When tetragonal indium bismuthide in #129 is calculated with PET-OMat-S (machine-learned potential), the volume per atom is 31.4 Å^3/atom. In the lab, InBi (P4/nmm) shows a volume of 29.88 Å³/atom (diffraction).